- Sc4BS3 in R-3m, #166: DFT (LDA) net moment 0.00 μB/atom
- Ca2SeBr2 in P-3m1: HSE06+D3 energy of formation -2.29 eV/atom
- CsSbAsS4 in P-1, #2, (011) surface plane: r2SCAN+rVV10 ionization energy 4.83 eV
- Mg2Cu3SbO6 in R-3c, #167: r2SCAN's bands fitted to HSE06's (with spin-orbit coupling) band gap of the bands used, in HSE06 with spin-orbit coupling 2.50 eV
- CsYO2 in P63/mmc: r2SCANh energy of formation -2.89 eV/atom
- tantalum palladium silicide TaPdSi in Pnma, #62: r2SCAN, intrinsic part, bands filled at 300 K spin Hall conductivity in r2SCAN -328 ħ/e S/cm, spin Hall conductivity in r2SCAN with the spin along its own flow 135 ħ/e S/cm
- MnNb3S6 in P6322, (0001) surface: DFT-r2SCAN work function 4.02 eV
- ZnLi2SiTe4 in I-42m, #121: r2SCAN+rVV10 shear modulus 14 GPa, Young's modulus 36 GPa
- double perovskite barium magnesium tungstate in Fm-3m, #225: DFT-r2SCAN density 7.20 g/cm³, energy above competing phases -54 meV/atom, cohesive energy 6.09 eV/atom
- hafnium rhodium germanide HfRhGe in Pnma, #62: Ziman's formula (on r2SCAN's electron-phonon coupling, with PBEsol's spin-orbit correction) rise of the phonon-limited resistivity with temperature at 300 K in r2SCAN, with any correction for spin-orbit coupling 0.353 % per K
- strontium hydroxychloride in P6_3mc, #186, (20-21) surface plane: r2SCAN+rVV10 surface energy 0.58 J/m2
- Na2GeS3 in P2_1/c, #14: DFT-r2SCAN shear modulus 13 GPa, Young's modulus 32 GPa
- InAs3Se6 in P21/m: r2SCAN+rVV10 net moment 0.00 μB/atom
- magnesium bismuth nitride Mg2BiN in Cmcm, #63: DFT-r2SCAN density 5.96 g/cm³, energy above competing phases 102 meV/atom, cohesive energy 3.17 eV/atom, states at Fermi level 0.23 per eV per atom
- tantalum telluride Ta2Te3 in C2/m, #12: optB86b-vdW volume 26.2 Å³/atom; vs expt.: volume 25.83 Å³/atom (diffraction)
- PdB2O4 in I-42d, #122: r2SCAN0 volume 9.1 Å³/atom; vs expt.: volume 9.24 Å³/atom (diffraction)